Calculated properties

Within r2SCAN, Mn₃Pt₂ in P4/mmm, tetragonal (on the lattice of Mn3Ni2) (remark: doubtful: it relaxed to a cell whose proportions differ from the given one's by over 8%) is found to have a density of states within about 0.2 eV of the Fermi level of 0.550 states/eV per atom, a spin polarisation near the Fermi level of -28.44 % and a largest spin moment on one atom of 3.989 μB.

Experiment gives unstrained Bi2Ti4O11 (C2/m) a volume of 12.24 Å³/atom (diffraction). Within PBEsol, Bi₂Ti₄O₁₁ in C2/m, monoclinic (+1% biaxial strain in the (001) plane) is found to have a volume of 12.2 Å³/atom.

Experimentally, ZnTe (F-43m) has a band gap of 2.26 eV (bulk). Within HSE06, ZnTe in I4/m, tetragonal is found to have a theoretical band gap of 2.11 eV.

stannite-type Cu₂CdSnS₄ (+3.6% uniaxial strain along [100]) was studied in BEEF-vdW, where its lowest optical phonon at the zone centre (negative if imaginary) equals 55.48 cm⁻¹.